{"compound": "lithiowodginite (LiTa3O8)", "method": "DFT (r2SCAN)", "mean distance from Ta to its 6 nearest neighbours [Å]": 2.001}
{"compound": "NiTe", "space_group": "R-3m", "system": "-2% [1-100] uniaxial strain", "method": "rVV10", "lowest optical phonon at the zone centre (negative if imaginary) [cm⁻¹]": 75.49}
{"compound": "Gd3ScO", "space_group": "Pm-3m", "system": "-2.4% biaxial strain in the (001) plane", "method": "MACE-MPA-0 (machine-learned potential)", "remark": "not the ground state", "lowest optical phonon at the zone centre (negative if imaginary) [cm⁻¹]": 83.53}
{"compound": "Pd4AuCuSn2", "space_group": "Amm2", "method": "DFT-PBEsol", "lowest optical phonon at the zone centre (negative if imaginary) [cm⁻¹]": 43.81, "electron-phonon coupling constant λ": 0.365, "electrons' mean free path at 300 K [nm]": 8.237}
{"compound": "ordered FrBr0.75I0.25", "space_group": "Cmmm", "method": "DFT-PBEsol", "calculated smallest direct gap [eV]": 3.583}
{"compound": "Nb3N", "space_group": "P-6m2", "method": "optB88-vdW", "formation energy [eV/atom]": -0.5}
{"compound": "LiTa2NbO8", "space_group": "C2", "method": "DFT-PBEsol", "remark": "doubtful: the cell isn't fully relaxed", "mean electronic relative permittivity": 5.335, "long-wavelength refractive index (mean over directions)": 2.310}
{"compound": "Mo", "method": "DFT-PBEsol", "density of states within about 0.2 eV of the Fermi level [states/eV per atom]": 0.626, "mean Fermi velocity [10⁵ m/s]": 7.946, "Drude plasma energy (mean over directions) [eV]": 8.829, "resistivity times mean free path, ρλ (mean over directions) [10⁻¹⁶ Ω m²]": 5.876, "experiment": "plasma energy = 7.46 eV (by Drude fit to optical constants); Mo (Im-3m): product of resistivity and mean free path = 7.7 10⁻¹⁶ Ω m² (film, 295 K, by Fuchs' model, Fuchs-Sondheimer fit of resistivity against thickness)"}
{"compound": "VSSe", "space_group": "P3m1", "method": "r2SCAN+D3(BJ)", "net magnetic moment [μB/atom]": 0.3}
{"compound": "ordered Ba0.25Sr0.5Ca0.25Te", "space_group": "P2/m", "method": "DFT (LDA)", "calculated band gap [eV]": 1.5}
{"compound": "Be4IrAl", "space_group": "F-43m", "method": "PET-OMAD-S (machine-learned potential)", "formation energy [eV/atom]": -0.5}
{"compound": "hR24-WB3", "space_group": "R-3m", "method": "DFT (r2SCAN)", "resistivity from phonons at 300 K (in the basal plane) [μΩ cm]": 15.65, "resistivity from phonons at 300 K (along c) [μΩ cm]": 13.84, "electron-phonon coupling constant λ": 0.197, "electrons' mean free path at 300 K [nm]": 22.86}
{"compound": "ordered Cd0.25Hg0.5Zn0.25S", "space_group": "Cm", "method": "DFT (r2SCAN)", "volume [Å³/atom]": 24}
{"compound": "ordered Zn0.2Cd0.8S0.4Se0.6", "space_group": "R3m", "method": "DFT-PBEsol", "mean electron effective mass [m_e]": 0.07}
{"compound": "NaIn2ClBr2", "space_group": "I4/mmm", "method": "PET-MAD-S 1.6 (machine-learned potential)", "volume [Å³/atom]": 33}
{"compound": "B7NP6", "space_group": "I-4m2", "method": "mTASK", "hole mass (harmonic mean over directions) [m_e]": 0.275}